{"formula": "CdZn3O4 (11-20)", "sg": "No. 156", "case": "6.7-Å-thick slab", "xc": "DFT-LDA", "ionization energy [eV]": 6.35}
{"formula": "In2Ga3AlSb3As3", "sg": "No. 8", "xc": "r2SCAN+rVV10", "remark": "doubtful: the gap is so narrow that the bands may be crossed or inverted", "theoretical band gap [eV]": 0.12}
{"formula": "CdZn3S2O2", "sg": "No. 38", "xc": "r2SCAN+D3(BJ)", "volume [A^3/atom]": 17.0}
{"formula": "CuAl5O8", "sg": "No. 53", "xc": "DFT (PBEsol)", "formation energy from the elements [eV atom⁻¹]": -2.68}
{"formula": "Al8P3As5", "sg": "Cm", "case": "neutral As-on-P antisite (site 2 of 3), 32-atom cell", "xc": "DFT (PBE)", "average displacement of first-nearest-neighbor atoms away from the defect site [Å]": 0.058, "maximum host-atom displacement Δr_max [Å]": 0.070}
{"formula": "Mg3Zr3Tl2", "sg": "No. 38", "case": "Nb substituting for Zr (Nb_Zr) (site 1 of 2), doped with 16.7% niobium", "xc": "DFT-LDA", "density of states within about 0.4 eV of the Fermi energy [states/eV per atom]": 0.669}
{"formula": "WMoS3Se", "sg": "Cm", "case": "Sb substituting for S (site 5 of 6), 16.7% Sb", "xc": "HSE06 hybrid DFT", "remark": "doubtful", "total spin magnetic moment of the cell [μ_B]": 0.155, "maximum atom-resolved spin moment [μ_B]": 0.045}
{"formula": "gallium monotelluride (GaTe)", "case": "2D sheet", "xc": "r2SCAN meta-GGA", "ionization energy [eV]": 5.55}
{"formula": "TaCrAlC", "sg": "No. 164", "xc": "r2SCAN meta-GGA", "formation energy from the elements [eV atom⁻¹]": -0.29}
{"formula": "CdZn2S2Te", "sg": "P3m1", "case": "Cl substituting for S (site 1 of 4), 1 in 12", "xc": "DFT (PBE)", "remark": "doubtful: it includes the strain energy of another functional's geometry", "energy of substitution [eV]": 0.63}
{"formula": "Al2PAs (010)", "sg": "No. 8", "case": "11.9-Å-thick slab", "xc": "PET-OMAD-S (machine-learned potential)", "surface energy γ [J m⁻²]": 0.89}
{"formula": "W3Mo2", "sg": "C2/m", "case": "(110) surface, 12.6 Å film", "xc": "DFT (PBEsol)", "average nearest-neighbor distance ⟨d_NN⟩ [Å]": 2.629, "geometric slab thickness excluding atomic radii [Å]": 11.44, "separation of the closest pair of atoms [Å]": 2.541}
{"formula": "CsBr", "sg": "I4/mmm", "case": "neutral H interstitial, under -1.5% of biaxial strain in the (001) plane, 32-atom cell, Br-rich", "xc": "DFT (PBE)", "ΔE_f [eV]": 2.24}
{"formula": "wurtzite aluminum monophosphide", "sg": "No. 186", "xc": "HSE06 hybrid DFT", "theoretical band gap [eV]": 2.69, "experiment": "AlP (zinc blende, F-43m): band gap 2.43 eV (298 K)"}
{"formula": "Ga4Se3S", "sg": "No. 156", "case": "Si substituting for Ga (Si_Ga) (site 3 of 4), substituted fraction x = 1/16", "xc": "PBE+D3(BJ)", "remark": "doubtful", "energy of substitution [eV]": 1.66}
{"formula": "L10 NiZn (110)", "sg": "No. 123", "case": "9.6-Å-thick slab", "xc": "DFT (PBE)", "theoretical band gap [eV]": 0.00}
{"formula": "HfZr7N8", "sg": "No. 139", "xc": "DFT (PBE)", "density of states within about 0.4 eV of the Fermi energy [states/eV per atom]": 0.324}
{"formula": "MnCoB2", "sg": "No. 31", "xc": "DFT (PBE)", "magnetic moment [μB/atom]": 0.50, "experiment": "Co0.5Mn0.5B (alloy, Pnma): saturation moment per atom 0.4245 μB (VSM)"}
{"formula": "MgZnSe2 (11-20)", "sg": "No. 156", "case": "8.3-Å-thick slab", "xc": "PBE0@PBE", "theoretical band gap [eV]": 3.99}
{"formula": "ε-dititanium nitride", "xc": "DFT-LDA", "remark": "doubtful: it includes the strain energy of another functional's geometry", "formation energy from the elements [eV atom⁻¹]": -1.62, "experiment": "formation enthalpy -397.4 kJ/mol (handbook value quoted as experimental)"}
{"formula": "NbMoSe4", "sg": "No. 187", "xc": "r2SCAN+D3(BJ)", "density of states within about 0.4 eV of the Fermi energy [states/eV per atom]": 0.392}
{"formula": "CsCl-type TiZn", "xc": "PET-MAD-S 1.6 (machine-learned potential)", "volume [A^3/atom]": 15.3}
{"formula": "WMo3S6Se2", "sg": "P3m1", "case": "neutral W-on-Mo antisite (site 2 of 3), 36-atom cell, from the pure elements", "xc": "DFT (PBE)", "remark": "doubtful: it includes the strain energy of another functional's geometry", "ΔE_f [eV]": 0.28}
{"formula": "Fe2CoNi3O8", "sg": "No. 166", "xc": "DFT (PBEsol)", "remark": "doubtful", "magnetic moment [μB/atom]": 0.36}
{"formula": "Cs2TiPCl", "sg": "P-6m2", "xc": "SevenNet-0 (machine-learned potential)", "remark": "without LO-TO splitting", "highest-frequency Γ mode without LO–TO splitting [cm⁻¹]": 254}
{"formula": "Ag", "case": "(0001) film, about 7 Å thick, with Au for the outermost Ag", "xc": "SCAN", "WF [eV]": 5.16}
{"formula": "wurtzite indium mononitride (11-20)", "sg": "No. 186", "case": "5.3-Å-thick slab", "xc": "revPBE+D3(BJ)", "theoretical band gap [eV]": 0.42, "experiment": "bulk InN (P63mc): band gap 0.7 eV (approximate)"}
{"formula": "GaAlO3", "sg": "No. 148", "xc": "DFT (PBEsol)", "remark": "doubtful: it includes the strain energy of another functional's geometry", "formation energy from the elements [eV atom⁻¹]": -2.62}
{"formula": "ZrSiC2", "sg": "No. 160", "xc": "SevenNet-0 (machine-learned potential)", "remark": "doubtful: the cell is unstable against strain in DFT", "C44 [GPa]": 35.31, "Hill-averaged Poisson ratio": 0.356, "polycrystalline longitudinal sound velocity [km s⁻¹]": 7.486, "aggregate shear-wave velocity V_S [km s⁻¹]": 3.536, "θ_D from the mean sound velocity [K]": 499.3}
{"formula": "Sn3SiS4Se4", "case": "2D sheet", "xc": "DFT-LDA", "remark": "doubtful: the cell and its end members may not have kept one structure", "enthalpy of mixing from the two-dimensional end members SiSSe and SnSSe of the same structure type [meV atom⁻¹]": 26.88}
{"formula": "cadmium hafnate (CdHfO3)", "sg": "No. 161", "case": "(11-20) face, 8.3-Å-thick slab", "xc": "DFT (PBEsol)", "electron affinity (EA) [eV]": 4.12}
{"formula": "WSSe", "sg": "No. 187", "case": "P substituting for Se (P_Se), substituted fraction x = 1/8", "xc": "r2SCAN+D3(BJ)", "theoretical maximum bandgap in the neighbourhood of the Fermi energy [eV]": 0.375, "theoretical energy separation between the highest filled and lowest empty states [eV]": 0.000, "experiment": "WSSe (P3m1): optical gap 1.89 eV (film, 1 layer, 4 K, reflectance contrast and photoluminescence)"}